formula & space group & case & functional & remark & result & experiment \\
\hline
Sr$_3$As$_2$O$_6$ & #148 & - & r2SCAN & - & volume 16.0 Å3/atom & - \\
ScRu$_2$ & #227 & - & r2SCAN & - & volume 16.2 Å3/atom & - \\
Mg8IrAu7Sn8 & F-43m & - & r2SCAN & - & volume 22.0 Å3/atom & - \\
Y3RhC4 & C2/m & (111) surface & r²SCAN+rVV10 & - & surface formation energy 1.12 J/m^2 & - \\
CsLaTe$_4$(111) slab & #125 & - & r2SCAN & - & surface formation energy 0.32 J/m^2 & - \\
Ca$_2$FeCr$_2$TiO$_8$ & #31 & - & r2SCAN & the magnetic order is undecided & magnetization M 0.14 μB/atom & - \\
YPd6Sn & Fm-3m & - & r2SCAN & - & volume 16.5 Å3/atom & - \\
Sr4GeSi3O8(OH)8 & P1 & - & HSE06 & - & electron complexity factor (HSE06) 1; minimum eigenvalue of the electron effective mass tensor at the HSE06 level 0.46 m₀; effective mass m* of electrons along the axis of largest mass from the HSE06 hybrid functional 0.52 m₀; HSE06 minimum direct CB1–CB2 splitting near the CBM 1.91 eV; assured n-type complexity factor calculated with the HSE06 hybrid functional 1; assured m*$_{DOS}$,e (HSE06) 0.47 m₀ & - \\
Na$_3$AlTe$_3$ & #14 & - & r²SCAN+rVV10 & - & volume 30.6 Å3/atom & volume 31.50 Å³/atom (diffraction) \\
Mg$_4$Ga$_2$N(001) slab & #141 & - & r2SCAN & - & surface formation energy 1.00 J/m^2 & - \\
NiBi$_2$ & #194 & - & OFR2 & - & magnetization M 0.00 μB/atom & - \\
HgZnSeS & #160 & Ag interstitial & r²SCAN+rVV10 & - & partial atomic volume of a single added Ag atom 19.0 Å3; Δμ$_{tot}$ of the cell upon incorporation of a single Ag atom 0.00 Bohr magnetons & - \\
HgVO3 & P-1 & - & r²SCAN+rVV10 & - & theoretical density 7.09 g/cm³; energy above the lowest-energy combination of other phases -22 meV per atom; cohesive energy 4.76 eV atom⁻¹ & - \\
HfPd2 & I4/mmm & (110) surface & r2SCAN & - & surface formation energy 1.61 J/m^2 & - \\
Cu$_5$Sn$_2$S$_7$(112) slab & #5 & - & r2SCAN & - & r2SCAN E$_{ads}$(H$_2$O, molecular) -0.38 eV & - \\
Mg3TeSe2 & Imm2 & - & HSE06 & - & theoretical lowest direct bandgap 3.02 eV; theoretical band gap with SOC 2.90 eV & - \\
NaGaO2 & Fd-3m & - & r²SCAN+rVV10 & - & theoretical lowest direct bandgap 3.88 eV & - \\
Si$_{16}$O$_{31}$ & #149 & - & HSE06 & - & theoretical lowest direct bandgap 6.58 eV & - \\
KAcS$_2$ & #166 & start: r²SCAN & G₀W₀@r²SCAN & - & smallest vertical quasi-particle gap at the G₀W₀ level with an r²SCAN reference 4.74 eV; E$_g$,dir − E$_g$ (G0W0 on r2SCAN) 0.21 eV & - \\
Ba$_{16}$GaZr$_3$O$_{24}$ & #1 & - & r²SCAN0 & the magnetic order is undecided & maximum atomic magnetic moment μ$_{max}$ 0.87 Bohr magnetons; net magnetization 0.01 T & - \\
ordered Mg$_{0.25}$Hg$_{0.75}$Te(110) slab & #121 & - & r²SCAN+rVV10 & - & surface formation energy 0.31 J/m^2 & - \\
YZr$_2$V$_3$N$_3$ & #25 & - & r2SCAN & - & ΔE$_f$ -1.26 eV atom⁻¹ & - \\
Na$_4$Sn$_3$GeP$_4$ & #160 & - & the RPA on parting layers (on PBEsol's orbitals, with r²SCAN+rVV10's spacing and relaxation) & - & RPA interlayer binding energy 69.2 meV/Å² & - \\
Cs$_2$LiTaS$_4$ & #5 & - & r2SCAN & - & theoretical density 3.69 g/cm³; cohesive energy 4.35 eV atom⁻¹ & - \\
AuMoN$_2$(20-23) slab & #194 & - & PBEsol & - & surface formation energy 2.03 J/m^2 & - \\
Mn$_2$Si$_2$O$_5$(TeO$_3$) & #8 & - & r²SCAN+U & - & magnetization M 0.00 μB/atom & - \\
Sr$_3$Lu$_2$Si$_3$O$_{12}$ & #230 & - & r2SCAN & - & ΔE$_f$ -3.42 eV atom⁻¹ & - \\
ZnB6N6 & Cm, monoclinic & - & r2SCAN & - & theoretical density 1.81 g/cm³; energy above the lowest-energy combination of other phases 93 meV per atom; cohesive energy 6.36 eV atom⁻¹ & - \\
La$_2$ZnO$_4$ & #138 & - & r2SCAN & - & r2SCAN high-frequency relative permittivity 4.69 & - \\
TiSi$_{11}$N$_{16}$ & #6 & - & HSE06 & - & theoretical E$_{gap}$ 4.07 eV & - \\
VMo7 & P4/mmm & (201) surface & r2SCAN & - & surface formation energy 3.28 J/m^2 & - \\
nickeline (NiAs) & #194 & (10-12)-oriented surface, no spin & r2SCAN & - & E$_{vac}$ − E$_F$ 5.05 eV & - \\